{"compound": "cubic Lu-Mg-La compound LuMg2La", "space_group": "Fm-3m", "method": "DFT (PBEsol)", "heat of formation [eV atom⁻¹]": -0.06}
{"compound": "triclinic C7H7IN2S", "space_group": "P-1", "system": "2 GPa", "method": "SCAN+rVV10", "direction-averaged hole mass mh (harmonic mean) [m₀]": 1.959}
{"compound": "KRhF6", "space_group": "R-3", "method": "DFT (LDA)", "electronic DOS in a window of about ±0.2 eV centered on the Fermi energy [states/eV per atom]": 0.800, "spin polarization near the Fermi level [%]": -99.64, "largest on-site spin moment [μ_B]": 1.161}
{"compound": "tetragonal Ga2PAs", "space_group": "P-4m2", "system": "lattice parameters set to In2PAs values", "method": "DFT (LDA)", "computed energy band gap [eV]": 0.00, "expt.": "unstrained Ga2PAs (alloy, F-43m): band gap 2.0 eV (300 K)"}
{"compound": "V4FeIr5", "space_group": "P4/mmm", "method": "DFT (PBEsol)", "mean atomic volume [Å3/atom]": 13.3}
{"compound": "TiSHI", "space_group": "R3m", "method": "r2SCAN+D3(BJ)", "mean atomic volume [Å3/atom]": 17.3}
{"compound": "γ-tellurium dioxide", "system": "+2% [001] uniaxial strain, lateral dimensions fixed", "method": "DSH+SOC", "remark": "doubtful: a control may not isolate what it is meant to, or may not be quite as described", "computed direct gap Eg,dir [eV]": 5.499, "expt.": "unstrained TeO2 (alpha-TeO2 (paratellurite), P41212): smallest direct gap 3.79 eV (powder, diffuse reflectance spectroscopy)"}
{"compound": "POI3", "space_group": "Pmn21", "method": "HSE06+D3", "remark": "doubtful", "electron effective mass [m₀]": 2.69}
{"compound": "orthorhombic Ba-Ru-Ga compound BaRu2Ga5", "space_group": "Immm", "method": "DFT (r2SCAN)", "electronic DOS in a window of about ±0.2 eV centered on the Fermi energy [states/eV per atom]": 0.493}
{"compound": "cubic nickel gold sulfide Ni3AuS", "space_group": "Pm-3m", "method": "hybrid DFT (HSE06)", "remark": "doubtful: it includes the strain energy of another functional's geometry", "heat of formation [eV atom⁻¹]": -0.10}
{"compound": "monoclinic Ga4P3F3", "space_group": "Cm", "method": "WC", "heat of formation [eV atom⁻¹]": -1.26}
{"compound": "tetragonal Pb5Se4Te", "space_group": "I4/m", "method": "PET-OMat-S (machine-learned potential)", "elastic stiffness c44 [GPa]": 11.82, "Hill-averaged Poisson ratio": 0.287, "polycrystalline P-wave velocity [km s⁻¹]": 2.998, "transverse elastic wave velocity in the polycrystal [km s⁻¹]": 1.639, "θD from the mean sound velocity [K]": 173.0}
{"compound": "CdMg5SSe5", "space_group": "P3m1", "method": "hybrid DFT (HSE06)", "computed energy band gap [eV]": 3.21}
{"compound": "AlCrRh4Ga2", "space_group": "P4/mmm", "system": "at 3 GPa", "method": "PBEsol+DMFT", "max. long-lived d moment (PM state) [μ_B]": 3.460, "largest instantaneous d-shell magnetic moment [μ_B]": 3.689}
{"compound": "P2-NaCoO2", "space_group": "P63/mmc", "system": "+1.5% shear strain between [1-100] and [0001]", "method": "hybrid DFT (HSE06)", "average nearest-neighbour interatomic distance [Å]": 2.018, "shortest Co nearest-neighbour distance [Å]": 1.922, "longest Co–neighbour distance in the first coordination sphere [Å]": 1.927}
{"compound": "orthorhombic V-Cu-Pd compound V2Cu3Pd3", "space_group": "Fmmm", "method": "hybrid DFT (HSE06)", "electronic DOS in a window of about ±0.2 eV centered on the Fermi energy [states/eV per atom]": 0.225, "spin polarization near the Fermi level [%]": 51.87, "G_Hill [GPa]": 52.11, "E_Hill [GPa]": 137.8, "largest on-site spin moment [μ_B]": 2.392, "Hill-averaged Poisson ratio": 0.322}
{"compound": "TiMoS4", "space_group": "P-6m2", "method": "rev-vdW-DF2", "electronic DOS in a window of about ±0.2 eV centered on the Fermi energy [states/eV per atom]": 0.279}
{"compound": "rhombohedral bismuth aluminum bromide BiAlBr6", "space_group": "R-3", "method": "DFT (r2SCAN)", "calculated density [g cm⁻³]": 5.023, "average nearest-neighbour interatomic distance [Å]": 2.563, "unit-cell parameter a [Å]": 6.692, "lattice parameter c [Å]": 18.29, "average distance from the Br site to the atoms in its nearest-neighbour shell [Å]": 2.516}
{"compound": "rhombohedral zinc mercury selenide Zn3Hg2Se5", "space_group": "R3m", "method": "Stillinger-Weber (force field)", "G_Hill [GPa]": 24.03, "E_Hill [GPa]": 63.67, "elastic stiffness c11 [GPa]": 103.6, "elastic stiffness c12 [GPa]": 47.37, "elastic stiffness c13 [GPa]": 39.27, "elastic stiffness c33 [GPa]": 89.29}
{"compound": "purple plague (AuAl2)", "space_group": "Fm-3m", "method": "DFT (LDA)", "electronic DOS in a window of about ±0.2 eV centered on the Fermi energy [states/eV per atom]": 0.305, "mean Fermi velocity ⟨vF⟩ [10⁵ m/s]": 10.89}
{"compound": "orthorhombic lithium barium bismuth antimonide Li2Ba2BiSb", "space_group": "Imma", "method": "GW (G0W0@r2SCAN)", "computed energy band gap [eV]": 0.80}
{"compound": "tetragonal lutetium scandium oxide Lu2ScO2", "space_group": "I4/mmm", "system": "lattice parameters set to Lu2BiO2 values", "method": "DFT (r2SCAN)", "Hill-averaged Poisson ratio": 0.276, "polycrystalline P-wave velocity [km s⁻¹]": 3.212, "transverse elastic wave velocity in the polycrystal [km s⁻¹]": 1.788, "θD from the mean sound velocity [K]": 222.1}
{"compound": "monoclinic Pd-Cu compound Pd7Cu2", "space_group": "C2/m", "method": "BEEF-vdW", "electronic DOS in a window of about ±0.2 eV centered on the Fermi energy [states/eV per atom]": 1.393}
{"compound": "SrCaCu2As2", "space_group": "P-3m1", "system": "-1.5% uniaxial strain along [0001]", "method": "DFT (r2SCAN)", "⟨ε⊥⟩ [%]": 0.238}